Calculated properties

When zirconium trisulphide (ZrS3) in No. 11 is calculated with r²SCAN+D3(BJ), the electron effective mass is 0.80 m0.
When Cu3 Hg1 S3 Te1 in No. 156 is calculated with PBEsol, the incompressibility is 77 GPa.
When Au1 Cu3 in No. 139 (+3% uniaxial strain parallel to [001]) is calculated with PBEsol, the volume is 12.9 Å³/atom. Experimentally, unstrained Au1 Cu3 (Pm-3m) has a volume of 13.08 Å³/atom (diffraction).
When Hg2 Mg1 Te3 in No. 164 is calculated with PET-OMat-S (machine-learned potential), the elastic modulus C11 is 48.44 GPa, the elastic modulus C12 is 43.98 GPa, the elastic modulus C13 is 31.20 GPa, the elastic modulus C33 is 61.44 GPa and the elastic modulus C44 is -35.21 GPa.
When PdNi3B2 in Fmm2 (+2% uniaxial strain along [100]) is calculated with PBEsol, the density of states within about 0.2 eV of the Fermi energy is 0.554 states/eV per atom, the strain energy is 2.715 meV per atom and the axial stress under uniaxial loading (tensile positive) is 4.899 GPa.
We ran SCAN+rVV10 on Co1 Fe4 Sn2 in No. 166 (pressure: 12 GPa) and found that its calculated band gap Eg is 0.00 eV.
When C2 Hf3 N3 W2 in No. 160 is calculated with MS-B86bl (remark: doubtful: it includes the strain energy of another functional's geometry), the E_form is -0.72 eV/atom.
We ran PBEsol on LiNbRhTl in F-43m (remark: without LO-TO splitting) and found that its highest phonon wavenumber at q = 0 (without LO–TO splitting) is 395 cm⁻¹.
We ran PET-OMat-S (machine-learned potential) on Bi3 Co1 Mn1 in No. 65 (shear strain of +1.8% between the [001] and [010] directions) and found that its strain energy is 0.141 meV per atom and its shear stress is 0.082 GPa.
When Ag6 Cd1 Ga1 in No. 123 is calculated with WC, the incompressibility is 116 GPa.
We ran PET-OMat-S (machine-learned potential) on Se1 Sn2 Te1 in No. 123 and found that its minimum optical phonon frequency ω_min at the Γ point (imaginary modes negative) is -70.72 cm⁻¹.
When Cu1 Pt4 Zn3 in No. 139 (under biaxial strain of +1.5% in the (110) plane) is calculated with SOGGA, the density of states within about 0.2 eV of the Fermi energy is 0.288 states/eV per atom.
When calcium silicon nitride (CaSiN2) in No. 122 is calculated with r2SCAN, the reciprocal of the direction-averaged inverse hole effective mass is 1.313 m0.
When Mo1 Nb1 Ta1 W1 in No. 129 is calculated with PBEsol, the density of states within about 0.4 eV of the Fermi energy is 0.716 states/eV per atom and the configurational energy (P4mm ordering taken as zero) is 1.288 meV per atom.
When Al4 Nb1 Pt2 W2 in No. 21 (pressure: 4 GPa) is calculated with HSE03, the volume is 15.2 Å³/atom.
We ran PET-OMat-S (machine-learned potential) on Ag1 Au1 Cd1 Se4 Si1 in No. 82 and found that its volume is 26.3 Å³/atom.